DFT results

## Lu4Cu4Mn3FeSc4O20 [P1]
r²SCAN+U results
maximum local magnetic moment: 3.84 Bohr magnetons
saturation magnetic polarisation J_s: 0.00 T
energy advantage of parallel spin alignment over the best alternative arrangement: -109 meV per magnetic atom

## MoOS₃Sr₂ [#1]
r2SCAN meta-GGA results
maximum local magnetic moment: 0.82 Bohr magnetons
saturation magnetic polarisation J_s: 0.00 T
energy advantage of parallel spin alignment over the best alternative arrangement: -285 meV per magnetic atom

## CoGeMn [#186]
r2SCAN meta-GGA results
remark: the magnetic order is undecided
maximum local magnetic moment: 3.54 Bohr magnetons
saturation magnetic polarisation J_s: 0.00 T
Fermi-level spin polarization magnitude: 0.00 %
energy advantage of parallel spin alignment over the best alternative arrangement: -1 meV per magnetic atom
expt.: CoGeMn (TiNiSi type, Pnma): saturation moment per atom 1.38 μB (approximate); CoGeMn (hexagonal Ni2In-type, P63/mmc): ordered moment 2.4 μB (for Mn, NMR)

## MnZrGeN3 [C2]
r2SCAN meta-GGA results
remark: the magnetic order is undecided
maximum local magnetic moment: 3.76 Bohr magnetons
saturation magnetic polarisation J_s: 0.10 T
Fermi-level spin polarization magnitude: 6 %
energy advantage of parallel spin alignment over the best alternative arrangement: -279 meV per magnetic atom

## IrMg₃O₆ [#146]
r2SCAN meta-GGA results
remark: the magnetic order is undecided
maximum local magnetic moment: 1.14 Bohr magnetons
saturation magnetic polarisation J_s: 0.00 T

## MgMo₃N₆V [#188]
r2SCAN meta-GGA results
maximum local magnetic moment: 0.93 Bohr magnetons
saturation magnetic polarisation J_s: 0.11 T
Fermi-level spin polarization magnitude: 72 %
energy advantage of parallel spin alignment over the best alternative arrangement: 11 meV per magnetic atom

## CuMgO₂ [#51]
r²SCAN+U results
maximum local magnetic moment: 0.63 Bohr magnetons
saturation magnetic polarisation J_s: 0.00 T
energy advantage of parallel spin alignment over the best alternative arrangement: -94 meV per magnetic atom

## Al₂FeMg [#63]
r2SCAN meta-GGA results
maximum local magnetic moment: 1.99 Bohr magnetons
saturation magnetic polarisation J_s: 0.00 T
Fermi-level spin polarization magnitude: 0.00 %
energy advantage of parallel spin alignment over the best alternative arrangement: -93 meV per magnetic atom

## As₆Ba₃Mn₂Ni₄ [#139]
r2SCAN meta-GGA results
maximum local magnetic moment: 3.91 Bohr magnetons
saturation magnetic polarisation J_s: 0.00 T
Fermi-level spin polarization magnitude: 0.00 %
energy advantage of parallel spin alignment over the best alternative arrangement: -446 meV per magnetic atom

## SrCuMn2O5 [P2/c]
r²SCAN+U results
maximum local magnetic moment: 3.32 Bohr magnetons
saturation magnetic polarisation J_s: 0.00 T
energy advantage of parallel spin alignment over the best alternative arrangement: -34 meV per magnetic atom

## Ir2AsO5 [Pnma]
r2SCAN meta-GGA results
maximum local magnetic moment: 0.20 Bohr magnetons
saturation magnetic polarisation J_s: 0.00 T
Fermi-level spin polarization magnitude: 0.00 %
energy advantage of parallel spin alignment over the best alternative arrangement: -5 meV per magnetic atom

## BY₅ [#63]
r2SCAN meta-GGA results
remark: the magnetic order is undecided
maximum local magnetic moment: 0.41 Bohr magnetons
saturation magnetic polarisation J_s: 0.20 T
Fermi-level spin polarization magnitude: 3 %
energy advantage of parallel spin alignment over the best alternative arrangement: 0.0 meV per magnetic atom

## BaMnSbSe₄ [#14]
r2SCAN meta-GGA results
maximum local magnetic moment: 3.76 Bohr magnetons
saturation magnetic polarisation J_s: 0.00 T
energy advantage of parallel spin alignment over the best alternative arrangement: -39 meV per magnetic atom

## CoHf₂Se₆ [#12]
r²SCAN+rVV10 results
maximum local magnetic moment: 0.16 Bohr magnetons
saturation magnetic polarisation J_s: 0.00 T
Fermi-level spin polarization magnitude: 0.00 %
energy advantage of parallel spin alignment over the best alternative arrangement: -6 meV per magnetic atom

## NiO₂Rb [#64]
r2SCAN meta-GGA results
maximum local magnetic moment: 1.64 Bohr magnetons
saturation magnetic polarisation J_s: 0.00 T
energy advantage of parallel spin alignment over the best alternative arrangement: -156 meV per magnetic atom

## O₆Ru₂W [#113]
r2SCAN meta-GGA results
remark: the magnetic order is undecided
maximum local magnetic moment: 0.77 Bohr magnetons
saturation magnetic polarisation J_s: 0.12 T
Fermi-level spin polarization magnitude: 42 %
energy advantage of parallel spin alignment over the best alternative arrangement: -14 meV per magnetic atom

## Cu₂NiO₅Zn [#2]
r²SCAN+U results
maximum local magnetic moment: 1.44 Bohr magnetons
saturation magnetic polarisation J_s: 0.00 T
Fermi-level spin polarization magnitude: 0.00 %

## BaSrTiF6 [P3m1]
r²SCAN+U results
remark: the magnetic order is undecided
maximum local magnetic moment: 1.45 Bohr magnetons
saturation magnetic polarisation J_s: 0.16 T
energy advantage of parallel spin alignment over the best alternative arrangement: 0.0 meV per magnetic atom

## CoNi₉Y₂ [#44]
r2SCAN meta-GGA results
maximum local magnetic moment: 1.81 Bohr magnetons
saturation magnetic polarisation J_s: 0.37 T
Fermi-level spin polarization magnitude: 56 %
energy advantage of parallel spin alignment over the best alternative arrangement: 24.1 meV per magnetic atom

## FeKO₂ [#33]
HSE06 hybrid DFT results
maximum local magnetic moment: 3.72 Bohr magnetons
saturation magnetic polarisation J_s: 0.00 T
energy advantage of parallel spin alignment over the best alternative arrangement: -314 meV per magnetic atom
expt.: FeKO2 (Pbca): ordered moment 3.91 μB (for Fe)

## Gd₃O₆Ti [#206]
r²SCAN+U results
remark: the magnetic order is undecided
maximum local magnetic moment: 6.85 Bohr magnetons
saturation magnetic polarisation J_s: 0.08 T
energy advantage of parallel spin alignment over the best alternative arrangement: -6 meV per magnetic atom

## Fe₃Ge₂Si [#191]
r2SCAN meta-GGA results
maximum local magnetic moment: 2.16 Bohr magnetons
saturation magnetic polarisation J_s: 0.00 T
Fermi-level spin polarization magnitude: 0.00 %
energy advantage of parallel spin alignment over the best alternative arrangement: -14 meV per magnetic atom

## Bi₃HfIr₄O₁₄ [#166]
r2SCAN meta-GGA results
remark: the magnetic order is undecided
maximum local magnetic moment: 0.06 Bohr magnetons
saturation magnetic polarisation J_s: 0.02 T
Fermi-level spin polarization magnitude: 14 %
energy advantage of parallel spin alignment over the best alternative arrangement: 1 meV per magnetic atom

## I₂OW [#148]
r²SCAN+rVV10 results
remark: the magnetic order is undecided
maximum local magnetic moment: 0.20 Bohr magnetons
saturation magnetic polarisation J_s: 0.03 T
Fermi-level spin polarization magnitude: 89 %
energy advantage of parallel spin alignment over the best alternative arrangement: 1 meV per magnetic atom

## N₂O₇Ru [#63]
r²SCAN+rVV10 results
maximum local magnetic moment: 0.78 Bohr magnetons
saturation magnetic polarisation J_s: 0.00 T
energy advantage of parallel spin alignment over the best alternative arrangement: -79 meV per magnetic atom

## CdNi₃O₈Xe [#166]
r²SCAN+U results
maximum local magnetic moment: 1.67 Bohr magnetons
saturation magnetic polarisation J_s: 0.00 T
energy advantage of parallel spin alignment over the best alternative arrangement: -2 meV per magnetic atom

## MgMoCo [F-43m]
r2SCAN meta-GGA results
maximum local magnetic moment: 0.59 Bohr magnetons
saturation magnetic polarisation J_s: 0.00 T
Fermi-level spin polarization magnitude: 0.00 %
energy advantage of parallel spin alignment over the best alternative arrangement: -6 meV per magnetic atom

## In₂MoO₅ [#15]
r²SCAN+U results
maximum local magnetic moment: 1.12 Bohr magnetons
saturation magnetic polarisation J_s: 0.05 T
energy advantage of parallel spin alignment over the best alternative arrangement: -5 meV per magnetic atom

## Ba₃IrO₅ [#12]
r2SCAN meta-GGA results
maximum local magnetic moment: 0.45 Bohr magnetons
saturation magnetic polarisation J_s: 0.00 T
energy advantage of parallel spin alignment over the best alternative arrangement: -14 meV per magnetic atom

## AgCrVO4 [P21/m]
r²SCAN+U results
remark: the magnetic order is undecided
maximum local magnetic moment: 2.36 Bohr magnetons
saturation magnetic polarisation J_s: 0.00 T
Fermi-level spin polarization magnitude: 0.00 %
energy advantage of parallel spin alignment over the best alternative arrangement: -4 meV per magnetic atom

## GeMnPd [#189]
r2SCAN meta-GGA results
maximum local magnetic moment: 3.90 Bohr magnetons
saturation magnetic polarisation J_s: 0.92 T
Fermi-level spin polarization magnitude: 1 %
energy advantage of parallel spin alignment over the best alternative arrangement: 9 meV per magnetic atom
expt.: saturation moment per atom 1.167 μB (powder, 6 K, saturation magnetization)

## FeS₅Y₂ [#1]
r²SCAN+rVV10 results
maximum local magnetic moment: 3.41 Bohr magnetons
saturation magnetic polarisation J_s: 0.00 T
Fermi-level spin polarization magnitude: 17 %
energy advantage of parallel spin alignment over the best alternative arrangement: -165 meV per magnetic atom